Formula & Symmetry & System & Functional & Result & observed \\
\hline
BVC$_2$ & P6$_3$mc, #186 & - & DFT-PBEsol & cell volume per atom 8.8 Å^3/atom & - \\
AlGaSb$_2$ & Cm, #8 & - & r2SCAN+D4 & m$_e$* 0.12 m0 & - \\
MnBiS2Cl & C2/m & +3% biaxial strain in the (001) plane, other dimensions held & DFT-PBEsol & net spin moment 1.00 μ_B/atom & - \\
PtWSe$_4$ & P3m1, #156 & - & rVV10 & calculated VBM–CBM gap 0.00 eV & - \\
VSnNaO$_4$ & Pmc2$_1$, #26 & - & PBE+U & net spin moment 0.00 μ_B/atom & - \\
ZrHfGe$_2$O$_8$ & I$\bar{4}$, #82 & biaxially strained by -2% in the (001) plane & DFT (r2SCAN) & strain perpendicular to the (001) plane 1.816 % & - \\
GaIn$_2$BiO$_6$ & R3, #146 & - & MACE-MPA-0 (machine-learned potential) & K$_0$ 131 GPa & - \\
ordered HgS$_{0.25}$Se$_{0.25}$Te$_{0.5}$ & P4/mmm & - & r2SCAN+rVV10 & density of electronic states g(E) within roughly 0.2 eV on either side of the Fermi level 0.531 states/eV per atom & - \\
Zr$_3$Sn$_3$P$_5$N$_3$ & P$\bar{6}$, #174 & - & DFT-PBEsol & density of electronic states g(E) within roughly 0.4 eV on either side of the Fermi level 0.141 states/eV per atom & - \\
BiMg & P$\bar{6}$m2, #187 & biaxially strained by +1% in the (0001) plane & PET-OMAD-S (machine-learned potential) & lowest zone-center optical phonon frequency (negative if imaginary) 124.0 cm^-1 & - \\
SiO$_2$ & C222$_1$, #20 & - & MACE-MPA-0 (machine-learned potential) & cell volume per atom 15.8 Å^3/atom & volume = 15.08 Å³/atom (diffraction) \\
Zn$_2$Mg$_6$CN & P4/mmm, #123 & - & PET-OMat-S (machine-learned potential) & cell volume per atom 16.4 Å^3/atom & - \\